DFT results

## Rb4Al5In (Imm2), -1% biaxial strain in the (001) plane
PBEsol+D3 results
average DOS within approximately ±0.2 eV of the Fermi level: 0.096 states/eV per atom

## intermetallic TiNb2Pt4Al (R-3m)
optB88-vdW results
calculated band gap Eg: 0.00 eV

## CaPt2Al (P4/mmm)
SevenNet-l3i5 (machine-learned potential) results
bulk modulus B0: 120 GPa

## ordered Ta3W0.5Mo0.5 (I4/mmm)
EAM (force field) results
bulk modulus B0: 209 GPa

## MnFeCo2Ni4 (Pmm2), -4.5% biaxial strain in the (001) plane
MACE-MPA-0 (machine-learned potential) results
V/N: 10.9 Å³ per atom

## Sr2NCl (Fd-3m)
r2SCANh results
calculated minimum direct band gap: 2.295 eV

## alpha-manganese sulfate, applied [010]–[100] shear of +3%
r2SCAN meta-GGA results
directionally averaged hole effective mass (harmonic mean): 1.297 mₑ
largest single-site spin moment (m_max): 4.599 μ_B
elastic strain energy: 1.035 meV/atom
τ_shear: 0.926 GPa
lab value: unstrained MnSO4 (orthorhombic, Cmcm): ordered moment = 4.8 μB (for Mn, 4.2 K)

## germanium carbide (P63/mmc)
rev-vdW-DF2 results
calculated minimum direct band gap: 0.438 eV

## C6H2B2Cl2O4 (P-1), under 1 GPa pressure
r2SCAN+D4 results
calculated band gap Eg: 3.59 eV

## NaCl-type gallium telluride
GGA-PBEsol results
average DOS within approximately ±0.2 eV of the Fermi level: 0.388 states/eV per atom
mean Fermi velocity ⟨vF⟩: 11.75 10⁵ m/s

## V2CrGaO6 (vanadium chromium gallium oxide) (R3)
GGA-PBEsol results
magnetic moment per atom: 0.10 Bohr magnetons per atom

## CH3SiNO (Pnma), with the lattice vectors of CH3GeNO
GGA-PBEsol results
remark: doubtful
electron effective mass m*: 1.09 mₑ

## CS14 (R-3m), under 3 GPa pressure
rVV10 results
lowest optical phonon frequency at Γ (imaginary shown as negative): 38.24 1/cm

## C10H6S2 (P-1), at 3 GPa
r2SCAN+D3(BJ) results
V/N: 9.6 Å³ per atom
lab value: C10H6S2 (P-1) at ambient pressure: volume = 11.80 Å³/atom (298 K, diffraction)

## CrCa2O3Br (P4/nmm)
r2SCAN meta-GGA results
remark: not the ground state; doubtful: it includes the strain energy of another functional's geometry
formation energy: -2.76 eV/atom

## KAlSe2 (potassium aluminum selenide) (I4/mcm), under biaxial strain of +1.2% in the (001) plane
HSE06+BSE results
power reflection coefficient at 589 nm: 17.14 %
real part of the complex refractive index at 589 nm: 2.413